We ran PET-MAD-S 1.6 (machine-learned potential) on HgZnSe$_2$ (space group R3m) (biaxially strained by +1.6% in the (11$\bar{2}$0) plane) and found that its volume is 26.6 Å³ per atom.
When Au$_2$BiSn (space group P$\bar{6}$m2) is calculated with PBEsol, the bulk modulus is 90 GPa.
We ran Stillinger-Weber (force field) on CdZn$_5$S$_3$Se$_3$ (space group Cm) (biaxially strained by -1.5% in the (100) plane) and found that its energy relative to the unstrained cell is 4.812 meV/atom and its mean in-plane stress, positive in tension is -2.330 GPa.
We ran PBE+D3 on cadmium antimonide (space group Pbca) ((001) biaxial strain, ε$_∥$ = +1.5%, ε$_⊥$ = 0) and found that its energy relative to the unstrained cell is 4.140 meV/atom and its mean in-plane stress, positive in tension is 1.442 GPa.
We ran PBE on InAl5Sb6 (space group P31m) (remark: without LO-TO splitting) and found that its highest zone-center phonon frequency is 304 cm⁻¹.
When CdHgSSe (space group Pmm2) is calculated with Stillinger-Weber (force field), the volume is 26.4 Å³ per atom.
We ran GFN1-xTB (tight binding) on Mo$_3$SnS$_8$ (space group Imm2) (remark: doubtful: it relaxed to a cell whose proportions differ from the given one's by over 8%) and found that its density of states within about 0.4 eV of the Fermi level is 0.178 states/eV per atom.
We ran PBEsol on Al$_3$PAs$_2$ (space group P3m1) and found that its lattice constant a is 3.967 Å, its lattice constant c is 9.719 Å, its density is 3.282 g/cm³ and its mean distance to the nearest neighbour is 2.413 Å.
We ran LDA on Ga2PI (space group P3m1) (remark: doubtful: it includes the strain energy of another functional's geometry) and found that its formation energy is -0.14 eV per atom.
We ran PBEsol on Ag$_4$Cd$_2$CS$_2$ (space group P4/mmm) (at 1.5 GPa) (remark: doubtful) and found that its density of states within about 0.2 eV of the Fermi level is 0.327 states/eV per atom.
When WMoGe$_2$Si$_2$ (space group Cmmm) (sheared by +0.75% between the [100] and [010] axes) is calculated with LDA, the calculated band gap is 0.00 eV.
We ran vdW-DF2 on MgCoO$_2$ (space group P3m1) (remark: not the ground state) and found that its net magnetic moment is 0.74 μB per atom.
We ran PET-OMat-S+D3(BJ) (machine-learned potential) on In$_2$Ga$_3$N$_5$ (space group R3m) (remark: without LO-TO splitting) and found that its highest zone-center phonon frequency is 694 cm⁻¹.
We ran WC on CaCdPF (space group P4/nmm) (remark: without LO-TO splitting) and found that its highest zone-center phonon frequency is 327 cm⁻¹.
Experiment gives InS (orthorhombic, Pnnm) a smallest direct gap of 2.58 eV (single crystal, 10 K, optical absorption). We ran GW (G0W0@PBE) on indium monosulfide (space group P6$_3$/mmc) and found that its calculated smallest direct gap is 1.481 eV.
When AuZn$_2$ (space group Fm$\bar{3}$m) (same cell size and shape as AuAl$_2$) is calculated with WC, the density of states within about 0.2 eV of the Fermi level is 0.360 states/eV per atom and the mean Fermi velocity is 11.38 10⁵ m/s.